Q: What does GGA-PBEsol give for Sr8RuIrO12 (R-3, #148)?
A: The volume is 15 Å3/atom.

Task: estimate the r²SCAN result for CuGaO2 (C2) (remark: doubtful: it includes the strain energy of another functional's geometry).
Answer: E_form -1.4 eV atom⁻¹

Task: estimate the GW (G0W0@r²SCAN) result for Sn2BiNbO6 (R3, #146) (uniaxial [11-20] strain of +4.5%).
Answer: theoretical min. direct gap 3.742 eV

Q: What does HSE give for HgMn3Se3Te (P3m1, #156) (magnetic moments reversed on every other (11-20) plane)?
A: The magnetic moment per atom is 0.0 μB/atom.

Task: estimate the r²SCAN result for wurtzite mercury(II) telluride (P6_3mc, #186).
Answer: elastic tensor component C44 11.06 GPa, Poisson's ratio (Voigt–Reuss–Hill average) 0.349, polycrystalline longitudinal sound velocity 2.738 km/s, polycrystalline transverse sound velocity 1.320 km/s and θ_D from elastic constants 134.2 K
When HgTe (F-43m) is measured, the Poisson's ratio is 0.344 (isotropic average of measured elastic constants), the longitudinal speed of sound is 2.76 km/s (298 K) and the Debye temperature is 141 K (from elastic constants, from ultrasonic elastic constants).

Task: estimate the HSE result for CoAg2Cu (P4/mmm, #123).
Answer: magnetic moment per atom 0.6 μB/atom

Task: estimate the EAM (force field) result for AlAg2Cu5 (C2/m, #12).
Answer: min. optical phonon freq. at Γ (imag. as negative) 65.00 1/cm

Q: What does M06-2X give for RbCrTeO6 (P312) (at 15 GPa)?
A: The magnetic moment per atom is 0.1 μB/atom.

Q: What does MACE-MPA-0 (machine-learned potential) give for AgCu4NiSn2 (Pmm2, #25) (uniaxial ε_[010] = -3%, ε_⊥ = 0)?
A: The strain energy per atom is 6.044 meV/atom and the uniaxial tensile stress (negative in compression) is -4.638 GPa.

Task: estimate the PBEsol+D3 result for CdClI (P-1, #2) (Cm ordered phase, 58% dissimilar pairs).
Answer: ΔE vs. C2/m order 24.87 meV/atom

Q: What does PET-OMAD-S (machine-learned potential) give for KInBa2Br6 (R3, #146)?
A: The min. optical phonon freq. at Γ (imag. as negative) is 30.27 1/cm.

Q: What does TM give for Bi2Te3-type indium sesquitelluride (under 2 GPa)?
A: The density of states N(E) averaged over approximately E_F ± 0.2 eV is 0.238 states/eV per atom.

Task: estimate the SG4 result for NaZn2AlSe4 (I-42m).
Answer: hole effective mass (harmonic mean over directions) 0.360 m0, G_VRH 15.04 GPa, E_Hill 41.05 GPa, elastic tensor component C11 69.79 GPa and elastic tensor component C12 42.53 GPa

Q: What does AM05 give for Rb2PbHfSe4 (P1) (remark: doubtful: it includes the strain energy of another functional's geometry)?
A: The E_form is -1.2 eV atom⁻¹.

Q: What does rev-vdW-DF2 give for Bi5SbS4Te5 (P3m1) (+2% biaxial strain in the (0001) plane, other dimensions held)?
A: The strain energy per atom is 7.118 meV/atom and the average in-plane stress (tensile positive) is 1.841 GPa.

Q: What does PET-MAD-S 1.6 (machine-learned potential) give for WMo2Ni2 (I4mm) (-2.4% uniaxial strain along [001])?
A: The strain energy per atom is 9.132 meV/atom and the uniaxial tensile stress (negative in compression) is -9.044 GPa.